LC-ωPBE-D3(BJ)/SMD//B3LYP-D4 with no outer waters predicts that the reaction of [Co(H2O)6]²⁺ with C2H2N3⁻ in water to give [Co(C2H2N3)(H2O)5]⁺ and H2O (ligand, in any protonation state: 1,2,3-triazole) (remark: the same calculation in ωB97M-V/SMD missed its lab check; the method's mean absolute error on like measurements is 8.8 log units) has a log stability constant (log₁₀ K) at 25 °C of 10.3.

LAK gives LaMg4Cu (space group No. 189) (cell and coordinates from the r²SCAN meta-GGA) a ballistic conductance per unit area across the (0001) plane of 0.586 ×10¹⁵ S/m², a ballistic conductance per unit area across the (10-10) plane of 0.253 ×10¹⁵ S/m², a ballistic conductance per unit area across the (11-20) plane of 0.256 ×10¹⁵ S/m² and a ballistic conductance per unit area across the (10-11) plane of 0.547 ×10¹⁵ S/m².

r2SCAN-D4//ωB97X-D3(BJ) predicts that the gas-phase dissociative ionization e⁻ + MgCl(OMe) → MgCl + OCH3⁺ (rearranged) + 2 e⁻ (remark: not checked against measurements) has a 0 K thermochemical limit for the reaction of 11.20 eV.

DFT-r2SCAN gives a H–Mg defect pair (H_{i}–Mg_{Al}) in alpha-aluminum(III) oxide (charge state 0, C1 symmetry) a length of the defect's H-O bond of 0.998 Å, a H···A distance (A = nearest acceptor faced by the defect H, here O) of 1.716 Å and a total spin magnetic moment of 0 Bohr magnetons.

ωB97X-D3(BJ) predicts that the transition state of the gas-phase protolysis Ir(MeCp)(cod) + HCl → Ir(cod)Cl + MeCpH (singlet path; MeCpH: 1-methylcyclopentadiene, cod: 1,5-cyclooctadiene) has a r(Ir–C) for the bond being broken of 2.20 Å, a Mayer bond order of the scissile iridium–carbon bond of 1.87, a r(H–Cl) for the bond being broken of 2.02 Å, a Mayer bond order of the scissile hydrogen–chlorine bond of 0.22, a length of the developing iridium–chlorine bond of 3.51 Å and an Ir–Cl Mayer bond order (forming bond) of 0.18.

rev-vdW-DF2 gives Ga in place of one Ru atom 2.1 Å below the Ru(0001) surface a vertical position of Ga above the clean surface's outermost atoms of -2.08 Å, a displacement Δr of Ga from its nominal lattice site of 0.02 Å, a distance from the gallium atom to its nearest ruthenium neighbor of 2.61 Å, a partial charge on Ga from Bader analysis of 0.48 e and a Δr_max (host atoms) of 0.04 Å.

LAK predicts that Lu3Ir (space group Pnma) (r2SCAN structure, axes c < a < b) has a Fermi velocity averaged over the Fermi surface of 3.06 ×10⁵ m/s.

r2SCAN+SOC predicts that LaNiZn (space group P-62m) (r2SCAN structure) has a ρ₀λ product along a (constant mean free path approximation) of 20.0 ×10⁻¹⁶ Ω m², a product of bulk resistivity and electron mean free path for current along c, with constant mean free path of 10.3 ×10⁻¹⁶ Ω m² and a ρ×λ figure of merit (constant mean free path, from the isotropic average of the conductivity tensor) of 15.2 ×10⁻¹⁶ Ω m².

CCSD(T)//PBE0-D3(BJ) gives the gas-phase reaction RhCp(C2H4)2 → RhCp(C2H4) + C2H4 (remark: not checked against measurements) a BDE_298 of 173.2 kJ mol⁻¹.

transition-state theory on optB88-vdW//r2SCAN+rVV10 gives HfCl4 adsorbed on a full inhibitor layer of 3-hexyne (bound by hexyne → C6H9* + H*; 2.6 per nm²), less one molecule per cell, on bare C54-TiSi2(001) (1.57 nm² cell) (remark: not checked against measurements; the slab has a lower form; with estimated vibrations) an Arrhenius parameter Ea of molecular desorption at 250 °C of 3.06 eV, a lg(k_des/s⁻¹), molecular desorption, T = 150 °C of -18.8, a lg(k_des/s⁻¹), molecular desorption, T = 250 °C of -11.9 and a lg(k_des/s⁻¹), molecular desorption, T = 350 °C of -7.1.

r2SCAN+SOC + Boltzmann transport with a constant mean free path gives K2Ni12As7 (space group P-6) (r2SCAN structure) (remark: not checked against measurements) a transverse orbital magnetoresistance Δρ/ρ at Bλ = 100 T nm (averaged over three axes) of 2.7 %, a transverse orbital magnetoresistance Δρ/ρ at Bλ = 1000 T nm (averaged over three axes) of 78 %, an ordinary (orbital) longitudinal magnetoresistance averaged over three axes at a field–mean-free-path product of 100 T nm of 1.4 % and an ordinary (orbital) longitudinal magnetoresistance averaged over three axes at a field–mean-free-path product of 1000 T nm of 27 %.

RPBE gives Ti2InC MAX phase an a-axis lattice constant of 3.1671 Å and a lattice parameter c of 14.3439 Å. In the lab, Ti2InC (P63/mmc) shows a = 3.134, c = 14.077 Å (polycrystal, X-ray diffraction).

DFT-HSE06 predicts that Ca2Pt2Cd (space group Immm) (r2SCAN structure, axes a < b < c) has a ρ₀λ product along a (constant mean free path approximation) of 11.4 ×10⁻¹⁶ Ω m², a b-axis ρ₀λ figure of merit in the constant-mean-free-path approximation of 14.6 ×10⁻¹⁶ Ω m², a product of bulk resistivity and electron mean free path for current along c, with constant mean free path of 20.6 ×10⁻¹⁶ Ω m² and a ρ×λ figure of merit (constant mean free path, from the isotropic average of the conductivity tensor) of 14.7 ×10⁻¹⁶ Ω m².

ωB97M-V//ωB97X-D3(BJ) predicts that the gas-phase dissociation SiF4(thf)⁺ (in loosely held pieces) → SiF3(thf) + F⁺ (thf: tetrahydrofuran) (remark: not checked against measurements) has a dissociation energy at 0 K of 14.99 eV.

DFT-HSE06 predicts that a-In2O3:H_i (mean over 5 sites with 2 In around the hydroxyl's O) (remark: a learned potential made the glass; not checked against measurements) has a lowest single-step proton hopping barrier between O atoms, charge state +1 of 0.53 eV.

DFT-HSE06 gives a substitutional Mn impurity at the Hf site (MnHf) in m-hafnium(IV) oxide (spin magnetic moments of 4 and 5 μB in charge states -1 and -2, respectively) (remark: the host also self-traps holes; such values missed their lab check) a full width at half maximum of the emission band at 0 K for hole capture at charge -2 of 0.50 eV.

rev-vdW-DF2 predicts that solid Cu2(iPr-amd)2 (molecular crystal, space group C2/c, 4 formula units per primitive cell) (remark: this method missed its lab check on differences between like compounds; melting and decomposition are ignored; this method overstates metal-organics' vapor pressures, on average over tenfold; a very soft mode may overstate the entropy and pressure; this functional's sublimation energies depend on the pseudopotentials) has a log10 vapour pressure (Pa) at 25 °C of -6.6, a log10 vapour pressure (Pa) at 150 °C of 0.6, a log10 vapour pressure (Pa) at 200 °C of 2.4, a log10 vapour pressure (Pa) at 250 °C of 3.8 and a temperature giving 1 Torr saturation vapor pressure over the solid of 465 K.

r2SCAN on HSE06 geometries gives interstitial H next to interstitial H in rutile TiO2 (space group P42/mnm) (charge 0, spin 1, about C1 symmetry, nucleus: Ti with 6 O at 1.99 to 2.04 Å, 5.46 Å from the atom with the most spin) (remark: hardly checked against measurements for such a metal; the orbital term is left out, and may be large; in a test radical the isotropic part was over 25% off the all-electron value) an anisotropic HFCC b(⁴⁷Ti) in A∥ = A_iso + 2b of 4.05 MHz.

a collision-limit estimate on PBE0-D3(BJ) predicts that the gas-phase reaction TeCl(SH) → TeCl + SH (remark: not checked against measurements; spin-orbit coupling is treated only roughly) has an upper-bound log10 k(p→∞) at 200 °C, with k in s⁻¹ of -8.3, an upper-bound log10 k(p→∞) at 300 °C, with k in s⁻¹ of -4.0 and an upper-bound log10 k(p→∞) at 400 °C, with k in s⁻¹ of -1.0.

DD-PBE0 predicts that interstitial O2 in a-InGaZnO with In:Ga:Zn = 5:1:3 (at a site beside a void where it rests at charge 0 as a triplet O2 molecule, with O bonded to Zn at 2.40 Å, In at 2.62 Å, and O bonded to no metal) (remark: a learned potential made the glass; not checked against measurements, and a related check on crystals missed; one site in one model) has a transition level ε(0/−2) measured down from the CBM of 0.77 eV, a transition level ε(0/−1) measured down from the CBM of 0.82 eV and a transition level ε(−1/−2) measured down from the CBM of 0.73 eV.

ωB97X-D3(BJ) predicts that the gas-phase reaction MoO2Br2 + Si(OH)(CH3)(OSiH3)2 → MoO2(OSi(CH3)(OSiH3)2)Br + HBr (second reactant: a molecular model of a silanol beside a methyl; surface modeled: a low-k organosilicate) has a ΔS‡(298 K, 1 bar) relative to separated reactants on the singlet surface of -219.0 J/(mol K) and a ΔE_ZPE (singlet TS minus separated reactants) of -7.4 kJ mol⁻¹.

DFT-HSE06 gives interstitial Ir in 4H-SiC (space group P63mc) (net spin 0 μB at charge +3 and 1 μB at charge +2) (remark: one charge is never the lowest (negative U)) a transition level ε(+3/+2) measured from the VBM of 1.29 eV and a transition level ε(+3/+2) measured down from the CBM of 1.85 eV.

rev-vdW-DF2 on r2SCAN+rVV10 geometries gives lone chromium adatom on suspended monolayer 1H-WSe2 with one oxygen dopant replacing an Se atom of the upper face (remark: the same calculation in r2SCAN+rVV10 missed its lab check) a binding strength at the deepest site, measured from the isolated atom (positive if bound) of 1.10 eV, a transition-state energy for penetration relative to the free atom of 0.61 eV, an energy of the lowest-energy site referenced to the adatom on the pristine sheet of -0.21 eV and an energy of the penetration transition state referenced to the adatom on the pristine sheet of 1.50 eV.

transition-state theory on r2SCAN+rVV10 predicts that the etch step (*Si)3SiCl + H2O(g) + H2O(g) → (*Si)3Si(OH) + HCl(g) + H2O(g) (H2O replacing Cl, with a second H2O as the proton's relay) on Si(111), with one Cl on each top Si atom (1.15 nm² cell) (remark: this method missed its lab check on barriers) has a log10 of the first-order rate constant in s⁻¹ for reaction of the adsorbed reactant at 25 °C of -5.0, a log10 of the first-order rate constant in s⁻¹ for reaction of the adsorbed reactant at 250 °C of 1.4 and a log10 of the first-order rate constant in s⁻¹ for reaction of the adsorbed reactant at 600 °C of 4.7.

HSE06 on r2SCAN geometries gives an O atom (bonded to 1 In, 2 Ga and 1 Zn; 2.64 Å from the defect) at an O vacancy holding one H (charge -1; as H on metal; the missing O was bonded to 2 Ga and 2 Zn; nearest metals Zn at 1.3 Å, Zn at 1.6 Å, Ga at 2.3 Å, In at 2.8 Å and Ga at 3.2 Å) in melt-quenched amorphous InGaZnO4 (quench rate 3 K/ps) (remark: such values missed their lab check; a learned potential made the glass; it may ionize in a larger cell; metals trap two of the electrons, and in HSE06 such forms are almost never as stable as charge +1) a ¹⁷O C_Q of 3.74 MHz.

PBE0-D3(BJ)/SMD//B3LYP-D4 predicts that the oxidation of the Ge–S bond in the GeS2 cluster model GeH2(OH)-SGeH3 by H2O2 in aqueous solution (microsolvated by 3 additional H2O, c(etchant) = 1 mol/L, oxidation in multiple steps) (remark: this method missed its lab check) has a Gibbs free energy of association of the separated reactants into the reactant complex at 25 °C of 19.8 kJ mol⁻¹, a Gibbs energy of the first transition state relative to the separated reactants (S-O forms, O-O breaks and 2 H transfers, 25 °C) of 135.2 kJ/mol, a Gibbs energy of the first intermediate relative to the separated reactants (with the bond whole after the oxidant has split, 25 °C) of -77.9 kJ/mol, a free energy of the second transition state (2 hydrogen transfers) with respect to the isolated reactants at 25 °C of -83.0 kJ mol⁻¹, a Gibbs energy of the second intermediate relative to the separated reactants (with the bond whole after the oxidant has split, 25 °C) of -117.1 kJ/mol and a Gibbs energy of the third intermediate relative to the separated reactants (adduct after the oxidant has split, 25 °C) of -104.9 kJ/mol.

r2SCAN on r2SCAN+rVV10 geometries gives an N atom (bonded to H, C and N; donating an H bond to N) of intact adsorbed 1,2,4-triazole on bare TiN (100) substrate (areal coverage of 0.86 per square nanometer) a Q_Bader of N (ground state) of -0.92 e, a QTAIM charge of N in the presence of the core hole, including the hole's charge of -0.99 e and a Bader electrons gained by the adsorbate upon core-hole creation (overestimates the charge transfer) of 0.90.

PBEsol + Boltzmann transport with a constant mean free path predicts that CaRu2P2 (space group No. 139) (cell and coordinates from the r²SCAN meta-GGA) (remark: the same calculation in r2SCAN missed its lab check) has a normal Hall coefficient at 295 K (low field along a, negative for n-type conduction) of 2.17 ×10⁻¹⁰ m³/C, a RH (ordinary, B → 0, B ∥ c, T = 295 K, negative if electron-like) of -3.50 ×10⁻¹⁰ m³/C and an orientationally averaged weak-field ordinary Hall coefficient at 295 K of 0.279 ×10⁻¹⁰ m³/C.

transition-state theory on r2SCAN+rVV10 predicts that tricarbonyl(trimethylenemethane)ruthenium adsorbed on a full inhibitor layer of acetylacetone (enol) (bound by Hacac + OH* → C5H7O2* + H2O; 3.1 per nm²) on amorphous Ta2O5 surface with an OH density of 4.7 nm⁻² (1.27 nm² supercell) (remark: not checked against measurements; one patch of a glass that a learned potential made; the slab has a lower form; with estimated vibrations) has an Arrhenius parameter Ea of molecular desorption at 250 °C of 0.61 eV, a log10(ν_des / s⁻¹) for desorption of the intact molecule at 250 °C of 17.6, a lg(k_des/s⁻¹), molecular desorption, T = 150 °C of 10.3, a lg(k_des/s⁻¹), molecular desorption, T = 250 °C of 11.7 and a lg(k_des/s⁻¹), molecular desorption, T = 350 °C of 12.6.

HSE06 on r2SCAN geometries predicts that a Zn atom (bonded to 4 O; 3.10 Å from the defect) at an O vacancy holding one H (charge +1; as H on metal; the missing O was bonded to 2 Ga and 2 Zn; nearest metals Zn at 1.8 Å, Zn at 2.0 Å, Ga at 2.5 Å, Zn at 3.0 Å and Ga at 3.0 Å) in a-Ga-Zn-O (cation ratio Ga:Zn = 1:1) (remark: such values missed their lab check; a learned potential made the glass) has a zinc-67 quadrupolar coupling C_Q of -23.0 MHz.

rev-vdW-DF2 gives PCl3 adsorbed on bare NiAl(110) (coverage 1.08 per nm², reacted: split into P (on Al and Ni) and 3 × Cl (on Al and Ni), 3 P-Cl bonds opened) (remark: the same calculation in r2SCAN+rVV10 missed its lab check; other products may be lower) an adsorption energy of the reacted state relative to the gas-phase molecule (negative if exothermic) of -3.87 eV.

r2SCAN-D4//PBE0-D3(BJ) gives the gas-phase reaction SiH3(NHiPr) → SiH4 + HN=CMe2 (remark: not checked against measurements) a Δ‡H at 298 K (one step) of 279.9 kJ mol⁻¹.